Crystal; Symmetry; Case; measured; Method; Remark; Result
Cd6SeSTe4; P3; -; -; PET-OMat-S+D3(BJ) (machine-learned potential); -; incompressibility 44 GPa
MgAl2; Cmcm; (1 0 0) surface plane, film 8.3 angstroms in thickness; -; DFT-LDA; doubtful; density of states within about 0.2 eV of the Fermi energy 0.363 states/eV per atom
Hf2TiGeO8; P2; -; -; MACE-MPA-0 (machine-learned potential); -; enthalpy of mixing ΔH_mix from the P2/c end members HfTiO4 and HfGeO4 -2.155 meV/atom
NaMnSb; P4/nmm; neutral antimony-on-sodium antisite, supercell of 24 atoms; -; DFT (PBEsol); -; "net spin magnetisation per cell 0.001 μB; largest local spin magnetic moment μ_spin 3.540 μB"
anatase (TiO2); -; (1 1 0) surface plane, film 6.7 angstroms in thickness; TiO2 (anatase, I41/amd): mean surface energy = 0.74 J/m² (anhydrous surface); DFT (PBEsol); -; surface energy 1.38 J m-2
GeBiScTe4; -; neutral Sc vacancy in a sheet, 28-atom cell; -; DFT (PBEsol); doubtful: the cell, or its vacuum, may be too small for this result; CBM depth below vacuum 5.30 eV
Ru; -; slab cut parallel to the (111) plane, ca. 13 Å thick, outermost ruthenium exchanged for palladium; -; DFT-LDA; -; "mean nearest-neighbor separation 2.598 Å; out-of-plane distance between the outermost atoms 10.88 Å; distance from a substituent to the closest unsubstituted atom of the slab 2.716 Å"
Si2CGe; Pmm2; -; -; GFN1-xTB (tight binding); -; density of states within about 0.4 eV of the Fermi energy 0.164 states/eV per atom
In; -; slab cut parallel to the (111) plane, ca. 9 Å thick, outermost indium exchanged for tungsten; -; DFT (PBE); -; density of states within about 0.2 eV of the Fermi energy 1.315 states/eV per atom
K2Ag8Te3Se3; Pmm2; rubidium atom occupying a potassium lattice site (19-fold site), substitution level 1/4; -; WC; -; density of states within about 0.4 eV of the Fermi energy 0.348 states/eV per atom
delafossite LaCuO2; R-3m; under -1.5% of biaxial strain in the (0001) plane (on the ordered crystal's own axes); unstrained LaCuO2 (R-3m): a = 3.83, c = 17.1 Å (diffraction); DFT (PBE); -; "cell parameter a 3.808 Å; lattice constant c 17.23 Å"
Zn4Sn2SiGeO12; R3; -; -; PBE+D3; doubtful: it includes the strain energy of another functional's geometry; enthalpy of mixing ΔH_mix from the R3 end members Zn2SnGeO6 and Zn2SnSiO6 4.093 meV/atom
B2 CuPd; -; manganese atom occupying a copper lattice site, substitution level 1/16; -; DFT (PBEsol); doubtful; "density of states within about 0.4 eV of the Fermi energy 0.565 states/eV per atom; spin polarisation of the electronic states near the Fermi level 4.57 %"
Mg2Zn3O5; I-4m2; fluorine atom occupying an oxygen lattice site (next to 4 Mg), x_F = 10%; -; DFT (PBEsol); -; "cell parameter a 3.300 Å; lattice constant c 22.44 Å; average distance from the impurity site to the 4 nearest atoms 2.134 Å; change in average atomic volume 2.972 %"
Pb2SeTe; P-1; antimony atom occupying a selenium lattice site, substitution level 1/8; -; r2SCAN meta-GGA; doubtful: the cells may differ in a second way, such as a distortion that only some of them made, so their differences needn't come from the stated change; substitution energy E_sub 1.81 eV
Mn3FeTe4; P-3m1; (10-10) surface plane, film 7.1 angstroms in thickness; -; optB88-vdW; doubtful: it includes the strain energy of another functional's geometry; surface energy 0.61 J m-2
NiCu5; C2/m; (010) surface, 3.8 Å film; -; DFT (PBEsol); -; surface energy 1.96 J m-2
Sr2TiFeO6; Fm-3m; calcium atom occupying a strontium lattice site, substitution level 1/8; -; DFT (PBEsol); doubtful; substitution energy E_sub 0.22 eV
Rb3BrI2; P4/mmm; -; -; DFT (PBEsol); -; volume 38.9 Å3/atom
NbAs; I41md; (1 1 0) surface plane, film 4.9 angstroms in thickness; -; DFT (PBEsol); -; surface energy 1.82 J m-2
Hf4S7O; P1; chlorine atom occupying a sulfur lattice site (site 2 of 7), x_Cl = 14.3%; -; DFT (PBEsol); -; "cell parameter a 6.017 Å; cell length b 6.009 Å; lattice constant c 6.305 Å; average distance from the impurity site to the 3 nearest atoms 2.638 Å; change in average atomic volume 0.052 %"
Nb3Mo3Al2C4; P-3m1; -; -; PBE+D2; doubtful: it includes the strain energy of another functional's geometry; E_form -0.37 eV per atom
HfNbSnS6; P3m1; Cl substituting for S (site 5 of 6), 1 in 24; -; PBE+D3(BJ); -; "cell parameter a 3.563 Å; lattice constant c 17.32 Å; average distance from the impurity site to the 3 nearest atoms 2.711 Å; change in average atomic volume 1.658 %"
Na2NbSbO6; R3; -; -; DFT-LDA; -; incompressibility 86 GPa